Relaxed structures from a DFT study of Fe on As's site in As2Te3 (C2/m)

They can include metastable forms and reference structures, such as a clean host or a free molecule. Learned potentials proposed many of the starting structures, and made any amorphous part.

A periodic cell (19 As, 1 Fe and 30 Te atoms, charge +1, net moment 4 μB), relaxed in HSE06:
50
Lattice="-0.8559 0 9.9521 7.3066 -10.0542 0.0239 7.3066 10.0542 0.0239" pbc="T T T"
Te 5.423 1.984 0.25
Te 5.444 -1.982 0.269
Te 5.382 6.047 0.345
Te 5.393 -6.057 0.361
Te 12.723 -0.001 0.448
As 10.154 -3.93 1.377
As 3.006 -2.057 1.447
As 2.986 2.056 1.432
As 10.16 3.924 1.376
As 10.239 0.001 1.475
Te 7.423 -0.004 2.605
Te 7.46 -4.064 2.718
Te 7.454 4.057 2.711
Te 7.614 8.032 2.842
Te 7.603 -8.036 2.861
Te 3.785 -0.004 3.399
Te 3.75 4.057 3.448
Te 3.749 -4.066 3.463
Te 10.861 -2.002 3.452
Te 10.857 1.999 3.466
As 8.351 -2.005 4.136
As 8.346 2.001 4.139
As 8.592 -6.072 4.344
As 1.331 -0.001 4.284
As 8.583 6.067 4.329
As 4.996 -2.124 5.534
As 4.977 2.125 5.519
As 5.298 -6.075 5.778
As 12.701 -0.001 5.847
As 5.285 6.08 5.771
Te 2.624 -2.017 6.646
Te 2.604 2.023 6.618
Te 10.132 -3.954 6.67
Te 10.237 0.003 6.654
Te 10.15 3.967 6.68
Te 6.214 -3.982 7.111
Te 5.783 0.002 7.117
Te 6.191 3.986 7.105
Te 6.309 -8.042 7.331
Te 6.305 8.038 7.329
Fe 3.527 -0.006 8.486
As 3.632 -4.122 8.598
As 10.943 -1.963 8.598
As 10.948 1.967 8.596
As 3.599 4.127 8.564
Te 8.428 -1.979 9.632
Te 8.43 1.979 9.627
Te 8.42 -6.028 9.685
Te 1.216 -0.01 9.734
Te 8.441 6.017 9.686

A periodic cell (19 As, 1 Fe and 30 Te atoms, net moment 1 μB), relaxed in HSE06:
50
Lattice="-0.8559 0 9.9521 7.3066 -10.0542 0.0239 7.3066 10.0542 0.0239" pbc="T T T"
Te 5.36 -1.894 0.233
Te 5.362 1.896 0.233
Te 5.398 -6.025 0.359
Te 12.694 -0.001 0.41
Te 5.401 6.024 0.355
As 10.213 -4.003 1.414
As 2.92 -1.982 1.402
As 2.923 1.984 1.402
As 10.21 4.003 1.416
As 10.221 0.001 1.456
Te 7.471 -4.05 2.715
Te 7.452 -0.002 2.694
Te 7.468 4.047 2.715
Te 7.528 -8.033 2.777
Te 7.527 8.032 2.777
Te 3.722 -4.037 3.423
Te 10.914 -2.012 3.449
Te 3.676 -0.003 3.409
Te 10.913 2.009 3.448
Te 3.725 4.032 3.422
As 8.424 -2.022 4.173
As 1.205 -0.001 4.207
As 8.423 2.018 4.173
As 8.562 -6.06 4.259
As 8.56 6.056 4.258
As 5.167 -2.085 5.645
As 5.168 2.081 5.644
As 5.238 -6.038 5.768
As 12.578 0.001 5.813
As 5.24 6.039 5.767
Te 10.104 -4.011 6.67
Te 2.784 -1.903 6.719
Te 10.144 0 6.678
Te 2.785 1.899 6.72
Te 10.104 4.008 6.672
Te 6.245 -4.002 7.191
Te 5.887 -0.001 7.23
Te 6.244 4 7.188
Te 6.255 -8.035 7.258
Te 6.256 8.037 7.257
Fe 3.614 -0.001 8.45
As 3.6 -4.042 8.588
As 10.907 -1.995 8.599
As 10.906 1.996 8.599
As 3.601 4.042 8.585
Te 1.287 -0.001 9.619
Te 8.417 -6.042 9.664
Te 8.421 -2.007 9.665
Te 8.419 2.003 9.665
Te 8.415 6.038 9.664

A periodic cell (19 As, 1 Fe and 30 Te atoms, net moment 3 μB), relaxed in HSE06:
50
Lattice="-0.8559 0 9.9521 7.3066 -10.0542 0.0239 7.3066 10.0542 0.0239" pbc="T T T"
Te 5.33 1.926 0.195
Te 5.488 -2.001 0.316
Te 5.374 6.008 0.327
Te 5.416 -6.067 0.389
Te 12.717 0.003 0.435
As 10.174 -3.967 1.404
As 3.028 -2.042 1.448
As 10.237 0.002 1.438
As 2.902 1.989 1.4
As 10.189 3.959 1.392
Te 7.426 -0.004 2.634
Te 7.469 4.044 2.7
Te 7.503 -4.065 2.757
Te 7.627 8.044 2.832
Te 7.587 -8.038 2.932
Te 3.734 -4.065 3.437
Te 10.9 -1.979 3.415
Te 3.789 0.001 3.411
Te 10.869 2.002 3.469
Te 3.789 4.077 3.457
As 8.405 -2 4.153
As 8.371 2 4.151
As 1.335 -0.012 4.314
As 8.577 6.042 4.288
As 8.647 -6.055 4.372
As 4.93 2.119 5.504
As 5.077 -2.083 5.583
As 5.21 6.053 5.74
As 5.277 -6.043 5.776
As 12.653 -0.002 5.836
Te 2.56 2.045 6.575
Te 10.067 -3.935 6.663
Te 2.707 -1.977 6.692
Te 10.201 0.01 6.663
Te 10.149 4.001 6.688
Te 6.259 -3.975 7.13
Te 5.81 0.001 7.119
Te 6.146 3.98 7.082
Te 6.297 -8.037 7.296
Te 6.277 8.017 7.28
Fe 3.538 -0.032 8.452
As 3.538 4.084 8.546
As 10.928 -1.993 8.595
As 10.933 1.985 8.586
As 3.698 -4.086 8.658
Te 8.428 -1.991 9.643
Te 8.428 2.01 9.619
Te 8.375 -6.035 9.698
Te 1.205 0.004 9.717
Te 8.481 6.041 9.685

A periodic cell (19 As, 1 Fe and 30 Te atoms, net moment 5 μB), relaxed in HSE06:
50
Lattice="-0.8559 0 9.9521 7.3066 -10.0542 0.0239 7.3066 10.0542 0.0239" pbc="T T T"
Te 5.421 -1.98 0.276
Te 5.415 1.984 0.272
Te 5.384 -6.067 0.363
Te 12.667 -0.002 0.449
Te 5.37 6.063 0.355
As 10.165 -3.967 1.405
As 2.959 -2.023 1.419
As 10.175 0.005 1.445
As 2.962 2.013 1.428
As 10.182 3.973 1.412
Te 7.38 0.004 2.602
Te 7.446 -4.082 2.702
Te 7.45 4.08 2.698
Te 7.583 -8.045 2.839
Te 7.583 8.035 2.833
Te 3.729 -4.065 3.41
Te 10.83 -1.99 3.439
Te 3.756 -0.005 3.4
Te 10.835 1.99 3.437
Te 3.729 4.059 3.412
As 8.33 -2.006 4.116
As 8.335 2.008 4.117
As 8.581 -6.049 4.295
As 1.303 -0.005 4.262
As 8.58 6.041 4.288
As 5.13 -2.086 5.631
As 5.101 2.087 5.608
As 5.315 -6.063 5.808
As 5.286 6.064 5.793
As 12.668 -0.001 5.856
Te 10.201 0.003 6.634
Te 2.705 1.993 6.645
Te 10.136 -3.976 6.653
Te 2.727 -2 6.652
Te 10.161 3.978 6.653
Te 5.962 0.007 7.132
Te 6.269 -3.992 7.184
Te 6.244 3.991 7.159
Te 6.309 -8.051 7.335
Te 6.297 8.041 7.325
Fe 3.566 0.001 8.5
As 3.617 -4.096 8.59
As 10.899 -1.971 8.602
As 10.903 1.972 8.6
As 3.598 4.097 8.585
Te 8.396 -2.001 9.621
Te 8.402 2.005 9.617
Te 8.417 -6.038 9.669
Te 1.17 -0.004 9.71
Te 8.43 6.031 9.66

A periodic cell (19 As, 1 Fe and 30 Te atoms, charge -3, net moment 4 μB), relaxed in HSE06:
50
Lattice="-0.8559 0 9.9521 7.3066 -10.0542 0.0239 7.3066 10.0542 0.0239" pbc="T T T"
Te 5.424 -2.008 0.177
Te 5.437 2.012 0.192
Te 5.374 -6.053 0.313
Te 5.391 6.136 0.332
Te 12.653 0.036 0.362
As 10.179 -3.97 1.347
As 2.939 -2.013 1.257
As 3.031 1.977 1.422
As 10.227 0.143 1.581
As 10.244 3.831 1.563
Te 7.411 0.021 2.703
Te 7.47 4.137 2.805
Te 7.57 -4.092 2.905
Te 7.764 -8.032 3.047
Te 7.701 8.07 2.997
Te 4.026 0.006 3.332
Te 3.862 -4.087 3.421
Te 10.925 2.019 3.353
Te 3.982 4.056 3.446
Te 10.946 -1.906 3.466
As 8.45 -1.997 4.212
As 1.601 -0.012 4.348
As 7.631 2.042 4.41
As 8.746 6.059 4.416
As 8.92 -6.17 4.572
As 5.221 2.035 5.256
As 5.141 -2.117 5.518
As 5.087 6.034 5.64
As 5.013 -6.02 5.667
As 12.313 -0.038 5.744
Te 2.745 -1.987 6.532
Te 9.982 -3.963 6.619
Te 9.9 0.014 6.718
Te 9.91 4.002 6.685
Te 2.435 2.002 6.784
Te 6.012 0 6.96
Te 6.145 3.988 6.986
Te 6.041 -8.059 7.149
Te 6.176 -4.077 7.071
Te 6.152 8.083 7.148
Fe 3.644 0.01 8.388
As 3.515 3.898 8.407
As 10.821 1.965 8.536
As 3.576 -4.118 8.603
As 10.879 -1.983 8.678
Te 8.382 6.167 9.602
Te 8.439 -6.035 9.744
Te 8.366 -2.079 9.657
Te 1.226 0.05 9.713
Te 8.338 2.03 9.714

A periodic cell (19 As, 1 Fe and 30 Te atoms, charge +2, net moment 3 μB), relaxed in DD-RSH-CAM:
50
Lattice="-0.8559 0 9.9521 7.3066 -10.0542 0.0239 7.3066 10.0542 0.0239" pbc="T T T"
Te 5.432 -2.038 0.331
Te 5.439 2.042 0.328
Te 5.407 -6.072 0.36
Te 5.412 6.075 0.351
Te 12.732 0 0.473
As 10.164 -3.958 1.406
As 2.902 -2.039 1.45
As 10.17 -0.001 1.372
As 10.157 3.959 1.403
As 2.911 2.037 1.455
Te 7.336 -0.002 2.499
Te 7.459 -4.064 2.677
Te 7.451 4.057 2.671
Te 7.596 -8.022 2.88
Te 7.59 8.018 2.876
Te 3.727 -4.103 3.395
Te 3.777 -0.01 3.389
Te 3.738 4.099 3.41
Te 10.778 -1.954 3.485
Te 10.778 1.963 3.47
As 8.236 -1.972 4.111
As 8.237 1.97 4.107
As 8.589 -6.022 4.342
As 1.319 -0.005 4.324
As 8.58 6.013 4.331
As 5.065 -2.068 5.583
As 5.066 2.066 5.578
As 5.344 -6.046 5.783
As 12.836 0.005 5.846
As 5.338 6.046 5.77
Te 10.318 0.007 6.545
Te 2.634 -2.079 6.611
Te 2.634 2.069 6.606
Te 10.179 -3.934 6.656
Te 10.183 3.936 6.658
Te 5.9 -0.004 7.128
Te 6.226 -3.965 7.184
Te 6.227 3.967 7.171
Te 6.382 -8.014 7.349
Te 6.379 8.014 7.339
Fe 3.502 0.001 8.505
As 3.632 -4.081 8.593
As 10.984 -1.98 8.588
As 10.983 1.981 8.596
As 3.639 4.084 8.591
Te 8.422 -2.015 9.571
Te 8.419 2.001 9.567
Te 8.41 -6.025 9.692
Te 8.399 6.021 9.68
Te 1.04 0.004 9.807

A periodic cell (19 As, 1 Fe and 30 Te atoms, charge +1, net moment 4 μB), relaxed in DD-RSH-CAM:
50
Lattice="-0.8559 0 9.9521 7.3066 -10.0542 0.0239 7.3066 10.0542 0.0239" pbc="T T T"
Te 5.431 -2.026 0.328
Te 5.443 2.024 0.319
Te 5.412 -6.064 0.356
Te 5.409 6.064 0.353
Te 12.736 -0.005 0.456
As 10.161 -3.972 1.393
As 10.202 -0.006 1.378
As 2.923 2.038 1.44
As 10.163 3.96 1.4
As 2.915 -2.04 1.459
Te 7.379 0.001 2.554
Te 7.463 -4.069 2.689
Te 7.474 4.06 2.701
Te 7.613 -8.031 2.907
Te 7.606 8.03 2.915
Te 3.756 -4.109 3.433
Te 10.828 -1.978 3.449
Te 3.813 0 3.415
Te 10.84 1.967 3.44
Te 3.752 4.107 3.414
As 8.302 -1.99 4.12
As 8.318 1.978 4.129
As 8.605 -6.029 4.356
As 1.361 -0.001 4.357
As 8.602 6.019 4.357
As 5.001 -2.058 5.546
As 5.025 2.065 5.538
As 5.293 -6.027 5.758
As 12.751 -0.001 5.839
As 5.318 6.04 5.759
Te 2.592 -2.064 6.615
Te 10.26 -0.001 6.594
Te 2.606 2.073 6.593
Te 10.158 -3.95 6.653
Te 10.142 3.944 6.665
Te 6.205 -3.95 7.143
Te 5.871 0.007 7.093
Te 6.219 3.956 7.141
Te 6.339 -8.01 7.311
Te 6.346 8.015 7.322
Fe 3.501 0.008 8.504
As 3.645 -4.07 8.609
As 10.962 -1.993 8.578
As 10.967 1.993 8.58
As 3.652 4.077 8.59
Te 8.413 -2.01 9.574
Te 8.416 2.004 9.583
Te 8.412 -6.048 9.673
Te 8.405 6.041 9.691
Te 1.054 -0.009 9.826

A periodic cell (19 As, 1 Fe and 30 Te atoms, charge -1, net moment 4 μB), relaxed in DD-RSH-CAM:
50
Lattice="-0.8559 0 9.9521 7.3066 -10.0542 0.0239 7.3066 10.0542 0.0239" pbc="T T T"
Te 5.436 -2.023 0.299
Te 5.424 2.019 0.31
Te 5.401 -6.073 0.361
Te 5.403 6.077 0.366
Te 12.683 0.002 0.464
As 10.176 -3.97 1.432
As 2.922 -2.007 1.403
As 10.157 0.007 1.396
As 2.923 2.006 1.422
As 10.179 3.98 1.429
Te 7.376 -0.001 2.602
Te 7.489 -4.092 2.726
Te 7.482 4.094 2.715
Te 7.627 -8.039 2.942
Te 7.633 8.036 2.932
Te 3.779 -4.108 3.412
Te 10.852 -1.971 3.422
Te 3.853 -0.005 3.412
Te 10.846 1.975 3.421
Te 3.788 4.105 3.433
As 8.347 -2 4.14
As 8.338 2.005 4.131
As 8.648 -6.03 4.375
As 1.408 -0.003 4.37
As 8.646 6.027 4.37
As 5.052 -2.046 5.541
As 5.032 2.051 5.542
As 5.236 -6.031 5.74
As 5.221 6.025 5.741
As 12.695 -0.003 5.859
Te 2.641 -2.056 6.578
Te 10.208 -0.001 6.609
Te 2.624 2.048 6.588
Te 10.087 -3.958 6.669
Te 10.098 3.954 6.66
Te 5.993 -0.003 7.026
Te 6.219 -3.978 7.116
Te 6.21 3.974 7.115
Te 6.294 -8.007 7.31
Te 6.294 8.001 7.306
Fe 3.554 -0.007 8.471
As 3.642 -4.064 8.601
As 10.914 -1.985 8.586
As 10.914 1.982 8.589
As 3.646 4.062 8.628
Te 8.386 -2.024 9.601
Te 8.383 2.017 9.593
Te 8.414 -6.059 9.683
Te 8.413 6.055 9.666
Te 1.075 0.007 9.795

A periodic cell (19 As, 1 Fe and 30 Te atoms, charge -1), relaxed in DD-RSH-CAM:
50
Lattice="-0.8559 0 9.9521 7.3066 -10.0542 0.0239 7.3066 10.0542 0.0239" pbc="T T T"
Te 5.393 -1.928 0.217
Te 5.388 1.926 0.205
Te 5.413 -6.043 0.362
Te 12.696 -0.002 0.446
Te 5.414 6.042 0.358
As 10.205 -3.983 1.423
As 2.933 -1.991 1.389
As 10.187 -0.001 1.415
As 2.933 1.987 1.385
As 10.201 3.98 1.42
Te 7.409 -0.002 2.647
Te 7.484 -4.08 2.729
Te 7.478 4.08 2.726
Te 7.618 -8.043 2.919
Te 7.614 8.043 2.916
Te 3.794 -4.085 3.446
Te 10.881 -1.981 3.438
Te 3.829 -0.005 3.421
Te 10.879 1.982 3.44
Te 3.8 4.085 3.443
As 8.379 -2.017 4.162
As 8.375 2.015 4.157
As 1.373 -0.002 4.346
As 8.648 -6.041 4.357
As 8.64 6.039 4.353
As 5.06 -2.041 5.558
As 5.059 2.042 5.559
As 5.185 -6.022 5.726
As 5.178 6.022 5.721
As 12.645 0.002 5.839
Te 10.179 0 6.643
Te 10.049 -3.968 6.673
Te 2.682 -1.981 6.668
Te 2.681 1.976 6.669
Te 10.056 3.972 6.679
Te 6.198 -3.988 7.13
Te 5.888 -0.001 7.131
Te 6.19 3.99 7.127
Te 6.263 -8.006 7.286
Te 6.262 8.006 7.282
Fe 3.573 -0.006 8.425
As 3.635 -4.027 8.588
As 10.926 -1.996 8.589
As 10.925 1.998 8.589
As 3.63 4.027 8.586
Te 8.398 -2.019 9.627
Te 8.396 2.018 9.625
Te 8.411 -6.063 9.681
Te 1.212 -0.004 9.698
Te 8.413 6.058 9.675

A periodic cell (19 As, 1 Fe and 30 Te atoms, charge -1, net moment 4 μB), relaxed in DD-RSH-CAM:
50
Lattice="-0.8559 0 9.9521 7.3066 -10.0542 0.0239 7.3066 10.0542 0.0239" pbc="T T T"
Te 5.435 -2.017 0.308
Te 5.445 2.018 0.299
Te 5.407 -6.07 0.358
Te 5.405 6.068 0.357
Te 12.69 -0.001 0.454
As 10.185 -3.972 1.427
As 2.931 -2.01 1.405
As 10.17 0 1.409
As 2.934 1.999 1.39
As 10.185 3.97 1.424
Te 7.4 -0.002 2.636
Te 7.496 -4.084 2.737
Te 7.493 4.083 2.735
Te 7.631 -8.033 2.925
Te 7.625 8.033 2.927
Te 3.794 -4.097 3.438
Te 10.874 -1.978 3.425
Te 3.835 -0.003 3.411
Te 10.872 1.976 3.425
Te 3.794 4.094 3.431
As 8.373 -2.009 4.161
As 8.371 2.006 4.157
As 8.655 -6.037 4.376
As 1.386 -0.001 4.353
As 8.65 6.031 4.37
As 5.037 -2.04 5.542
As 5.043 2.047 5.531
As 5.195 -6.029 5.726
As 5.189 6.028 5.722
As 12.652 -0.001 5.831
Te 2.636 -2.049 6.604
Te 10.175 -0.001 6.619
Te 2.645 2.047 6.596
Te 10.061 -3.961 6.674
Te 10.068 3.961 6.676
Te 5.995 0.006 7.037
Te 6.194 -3.981 7.112
Te 6.193 3.982 7.107
Te 6.272 -8.017 7.283
Te 6.269 8.014 7.281
Fe 3.573 0.002 8.477
As 3.649 -4.055 8.614
As 10.917 -1.984 8.587
As 10.919 1.984 8.584
As 3.644 4.057 8.606
Te 8.387 -2.014 9.613
Te 8.389 2.013 9.612
Te 8.417 -6.055 9.676
Te 8.418 6.051 9.676
Te 1.086 -0.011 9.773

A periodic cell (19 As, 1 Fe and 30 Te atoms, charge +1, net moment 4 μB), relaxed in DD-RSH-CAM:
50
Lattice="-0.8559 0 9.9521 7.3066 -10.0542 0.0239 7.3066 10.0542 0.0239" pbc="T T T"
Te 5.447 -1.979 0.266
Te 5.439 1.995 0.261
Te 5.41 -6.068 0.369
Te 5.402 6.071 0.355
Te 12.713 -0.003 0.479
As 10.158 -3.933 1.39
As 2.945 -2.037 1.425
As 10.18 -0.001 1.443
As 2.942 2.037 1.419
As 10.161 3.931 1.388
Te 7.377 -0.004 2.597
Te 7.467 -4.058 2.718
Te 7.462 4.05 2.712
Te 7.609 -8.037 2.878
Te 7.62 8.025 2.866
Te 3.76 -4.08 3.433
Te 3.796 -0.007 3.395
Te 3.76 4.062 3.426
Te 10.839 -1.972 3.47
Te 10.836 1.968 3.473
As 8.317 -1.99 4.157
As 8.311 1.986 4.156
As 8.605 -6.04 4.338
As 1.335 -0.004 4.324
As 8.603 6.031 4.333
As 5.016 -2.082 5.538
As 5.009 2.081 5.534
As 5.299 -6.068 5.772
As 12.736 0.006 5.842
As 5.28 6.074 5.759
Te 2.626 -2.032 6.647
Te 10.241 0.012 6.597
Te 2.615 2.021 6.638
Te 10.127 -3.942 6.664
Te 10.146 3.953 6.676
Te 6.218 -3.973 7.124
Te 5.915 0 7.084
Te 6.2 3.984 7.117
Te 6.328 -8.034 7.345
Te 6.319 8.036 7.333
Fe 3.546 -0.001 8.476
As 3.645 -4.115 8.592
As 10.953 -1.956 8.599
As 10.961 1.963 8.602
As 3.628 4.122 8.577
Te 8.401 -1.994 9.61
Te 8.405 1.987 9.604
Te 8.412 -6.016 9.685
Te 1.115 -0.01 9.733
Te 8.424 6.003 9.677

A periodic cell (19 As, 1 Fe and 30 Te atoms, net moment 1 μB), relaxed in DD-RSH-CAM:
50
Lattice="-0.8559 0 9.9521 7.3066 -10.0542 0.0239 7.3066 10.0542 0.0239" pbc="T T T"
Te 5.434 -1.976 0.267
Te 5.45 2.038 0.312
Te 5.412 -6.075 0.364
Te 5.413 6.081 0.353
Te 12.691 0.001 0.457
As 10.183 -3.961 1.428
As 2.937 -2.013 1.408
As 10.159 0.002 1.373
As 2.938 2.023 1.423
As 10.178 3.961 1.424
Te 7.373 -0.006 2.607
Te 7.494 -4.073 2.732
Te 7.483 4.067 2.728
Te 7.634 -8.044 2.934
Te 7.642 8.032 2.926
Te 3.811 -4.106 3.416
Te 10.855 -1.969 3.445
Te 3.853 -0.008 3.403
Te 10.849 1.973 3.445
Te 3.8 4.086 3.418
As 8.336 1.987 4.149
As 8.346 -1.986 4.153
As 8.663 -6.044 4.37
As 1.407 -0.006 4.37
As 8.679 6.047 4.371
As 5.01 -2.056 5.535
As 5.013 2.042 5.553
As 5.223 -6.039 5.728
As 5.204 6.034 5.72
As 12.699 0.004 5.829
Te 2.598 -2.07 6.599
Te 10.215 0.008 6.592
Te 2.609 2.025 6.635
Te 10.076 -3.956 6.673
Te 10.092 3.961 6.677
Te 6.19 -3.975 7.106
Te 5.872 -0.007 7.106
Te 6.178 3.981 7.111
Te 6.298 -8.008 7.294
Te 6.29 8.003 7.278
Fe 3.541 0.003 8.468
As 3.645 -4.089 8.613
As 10.937 -1.981 8.58
As 10.944 1.984 8.582
As 3.633 4.09 8.612
Te 8.395 -2.02 9.605
Te 8.396 2.008 9.594
Te 8.412 -6.05 9.696
Te 8.416 6.038 9.68
Te 1.155 -0.004 9.754

A periodic cell (19 As, 1 Fe and 30 Te atoms, net moment 5 μB), relaxed in DD-RSH-CAM:
50
Lattice="-0.8559 0 9.9521 7.3066 -10.0542 0.0239 7.3066 10.0542 0.0239" pbc="T T T"
Te 5.431 -1.983 0.253
Te 5.425 1.98 0.254
Te 5.412 -6.072 0.361
Te 5.413 6.067 0.361
Te 12.705 -0.002 0.455
As 10.183 -3.934 1.422
As 2.936 -2.035 1.414
As 10.178 0.001 1.413
As 2.938 2.038 1.421
As 10.178 3.941 1.42
Te 7.387 -0.001 2.614
Te 7.49 -4.074 2.719
Te 7.487 4.076 2.721
Te 7.644 -8.04 2.906
Te 7.645 8.039 2.916
Te 3.8 -4.08 3.439
Te 10.861 -1.981 3.444
Te 3.842 -0.002 3.416
Te 10.857 1.984 3.437
Te 3.788 4.078 3.434
As 8.347 1.997 4.149
As 8.352 -1.996 4.154
As 8.634 -6.034 4.359
As 1.4 0 4.365
As 8.649 6.036 4.363
As 5.019 -2.074 5.527
As 5.021 2.071 5.54
As 5.225 -6.049 5.732
As 5.215 6.047 5.73
As 12.69 0 5.844
Te 2.628 -2.03 6.625
Te 10.204 -0.002 6.607
Te 2.624 2.026 6.625
Te 10.078 -3.965 6.674
Te 10.085 3.96 6.671
Te 6.188 -3.988 7.106
Te 5.923 -0.004 7.077
Te 6.187 3.99 7.111
Te 6.298 -8.014 7.299
Te 6.294 8.01 7.295
Fe 3.538 0.002 8.477
As 3.63 -4.117 8.609
As 10.933 -1.965 8.582
As 10.937 1.963 8.579
As 3.632 4.109 8.608
Te 8.394 -2.002 9.613
Te 8.396 2.001 9.616
Te 8.414 -6.038 9.694
Te 8.411 6.035 9.684
Te 1.112 -0.005 9.758

A periodic cell (19 As, 1 Fe and 30 Te atoms, net moment 5 μB), relaxed in DD-RSH-CAM:
50
Lattice="-0.8559 0 9.9521 7.3066 -10.0542 0.0239 7.3066 10.0542 0.0239" pbc="T T T"
Te 5.429 -1.987 0.26
Te 5.428 1.985 0.257
Te 5.408 -6.064 0.375
Te 5.41 6.062 0.37
Te 12.709 0.002 0.483
As 10.177 -3.934 1.41
As 2.935 -2.036 1.413
As 10.184 0.005 1.439
As 2.939 2.026 1.414
As 10.176 3.942 1.415
Te 7.376 -0.002 2.578
Te 7.469 -4.078 2.695
Te 7.46 4.074 2.69
Te 7.629 -8.037 2.886
Te 7.625 8.035 2.88
Te 3.76 -4.084 3.428
Te 3.816 -0.007 3.402
Te 3.772 4.077 3.441
Te 10.835 -1.981 3.461
Te 10.831 1.981 3.46
As 8.317 -1.996 4.129
As 8.312 1.995 4.126
As 8.611 -6.032 4.342
As 1.367 -0.003 4.341
As 8.603 6.025 4.333
As 5.018 -2.085 5.542
As 4.998 2.093 5.516
As 5.284 -6.06 5.776
As 5.265 6.061 5.764
As 12.744 0 5.885
Te 2.622 -2.038 6.625
Te 10.253 0 6.626
Te 2.612 2.032 6.621
Te 10.117 -3.947 6.671
Te 10.133 3.947 6.666
Te 6.213 -3.972 7.129
Te 5.914 0.002 7.051
Te 6.202 3.972 7.107
Te 6.326 8.009 7.347
Te 6.328 -8.014 7.357
Fe 3.544 -0.001 8.459
As 3.631 -4.109 8.599
As 10.947 -1.964 8.602
As 10.944 1.967 8.602
As 3.627 4.111 8.595
Te 8.409 -2 9.613
Te 8.406 1.996 9.608
Te 8.413 -6.027 9.684
Te 8.412 6.022 9.675
Te 1.122 -0.001 9.752

A periodic cell (19 As, 1 Fe and 30 Te atoms, charge -3, net moment 4 μB), relaxed in DD-RSH-CAM:
50
Lattice="-0.8559 0 9.9521 7.3066 -10.0542 0.0239 7.3066 10.0542 0.0239" pbc="T T T"
Te 5.449 -2.034 0.213
Te 5.465 2.043 0.227
Te 5.394 -6.068 0.315
Te 5.398 6.125 0.322
Te 12.667 0.038 0.362
As 2.929 -2.019 1.279
As 10.165 -3.961 1.354
As 3.016 1.989 1.429
As 10.206 0.134 1.57
As 10.226 3.835 1.562
Te 7.409 0.013 2.691
Te 7.466 4.147 2.786
Te 7.575 -4.098 2.9
Te 7.761 -8.027 3.048
Te 7.711 8.072 3.005
Te 4.036 0.006 3.337
Te 3.883 -4.083 3.422
Te 10.901 2.017 3.378
Te 3.992 4.058 3.444
Te 10.965 -1.921 3.459
As 8.458 -2.002 4.223
As 1.605 0 4.379
As 7.635 2.045 4.398
As 8.752 6.052 4.429
As 8.919 -6.166 4.593
As 5.203 2.032 5.241
As 5.126 -2.111 5.501
As 5.006 -6.022 5.638
As 5.074 6.03 5.623
As 12.314 -0.044 5.708
Te 2.714 -2.003 6.526
Te 9.96 -3.966 6.623
Te 9.897 0.008 6.709
Te 9.897 4 6.68
Te 2.417 2.015 6.774
Te 6.056 0.006 6.934
Te 6.145 3.989 6.987
Te 6.042 -8.068 7.135
Te 6.173 -4.075 7.063
Te 6.146 8.083 7.145
Fe 3.666 0.01 8.413
As 3.544 3.929 8.428
As 10.846 1.973 8.533
As 3.595 -4.125 8.6
As 10.886 -1.972 8.665
Te 8.377 6.145 9.61
Te 8.427 -6.034 9.736
Te 8.353 -2.057 9.655
Te 1.187 0.049 9.73
Te 8.33 2.026 9.713

A periodic cell (20 As and 30 Te atoms), relaxed in HSE06:
50
Lattice="-0.8559 0 9.9521 7.3066 -10.0542 0.0239 7.3066 10.0542 0.0239" pbc="T T T"
Te 5.37 -6.033 0.347
Te 5.387 -2.006 0.299
Te 5.387 2.022 0.307
Te 12.682 -0.003 0.41
Te 5.367 6.038 0.361
As 10.177 -3.996 1.415
As 2.913 -2 1.39
As 10.186 -0.002 1.436
As 2.91 2.041 1.388
As 10.183 3.995 1.415
Te 7.471 -4.038 2.71
Te 7.445 0.008 2.672
Te 7.499 4.047 2.737
Te 7.539 -8.049 2.782
Te 7.558 8.052 2.801
Te 3.705 -4.046 3.4
Te 10.885 -1.997 3.417
Te 3.727 0.01 3.375
Te 10.907 1.985 3.414
Te 3.667 4.053 3.384
As 8.51 -6.022 4.216
As 8.405 -2.001 4.165
As 1.275 0.009 4.234
As 8.431 2.003 4.176
As 8.552 6.032 4.239
As 5.196 -6.034 5.747
As 5.095 -2.024 5.678
As 5.133 2.029 5.709
As 12.589 -0.001 5.838
As 5.249 6.049 5.787
Te 10.099 -3.992 6.64
Te 2.675 -2.019 6.622
Te 10.125 -0.005 6.644
Te 2.702 2.036 6.614
Te 10.062 3.989 6.654
Te 6.159 -0.006 7.123
Te 6.188 -4.005 7.157
Te 6.211 4.006 7.205
Te 6.247 -8.024 7.255
Te 6.266 8.04 7.289
As 3.565 0.01 8.541
As 3.555 -4.04 8.564
As 10.879 -1.994 8.608
As 10.882 2.005 8.596
As 3.565 4.055 8.558
Te 8.378 -2.004 9.632
Te 8.383 2.012 9.645
Te 8.382 -6.028 9.661
Te 1.087 0.001 9.673
Te 8.382 6.032 9.681

A periodic cell (20 As and 30 Te atoms), relaxed in DD-RSH-CAM:
50
Lattice="-0.8559 0 9.9521 7.3066 -10.0542 0.0239 7.3066 10.0542 0.0239" pbc="T T T"
Te 5.418 -2.022 0.301
Te 5.418 2.022 0.304
Te 5.391 -6.06 0.365
Te 12.69 0.003 0.44
Te 5.392 6.064 0.366
As 10.173 -3.964 1.435
As 2.914 -2.03 1.402
As 10.162 0.005 1.421
As 2.915 2.025 1.41
As 10.175 3.974 1.432
Te 7.42 0 2.634
Te 7.499 4.075 2.743
Te 7.507 -4.073 2.755
Te 7.623 -8.062 2.882
Te 7.618 8.064 2.877
Te 3.763 -4.084 3.401
Te 10.878 -1.975 3.427
Te 3.832 -0.003 3.416
Te 10.872 1.979 3.427
Te 3.771 4.082 3.409
As 8.387 -1.993 4.185
As 8.379 1.998 4.178
As 8.623 -6.03 4.307
As 8.614 6.028 4.297
As 1.398 -0.002 4.356
As 5.088 -2.017 5.644
As 5.075 2.027 5.639
As 5.233 -6.043 5.749
As 5.22 6.043 5.747
As 12.649 -0.001 5.853
Te 10.072 -3.969 6.649
Te 2.66 -2.038 6.625
Te 10.155 0 6.612
Te 2.649 2.039 6.628
Te 10.082 3.97 6.642
Te 6.147 0.004 7.093
Te 6.203 -4.001 7.167
Te 6.199 4.003 7.16
Te 6.279 -8.022 7.302
Te 6.275 8.02 7.3
As 3.607 0.003 8.549
As 3.596 -4.075 8.572
As 10.905 -1.979 8.592
As 10.907 1.982 8.592
As 3.596 4.077 8.583
Te 8.372 -2.012 9.625
Te 8.373 2.011 9.62
Te 8.389 -6.032 9.691
Te 1.1 0.001 9.7
Te 8.388 6.031 9.679
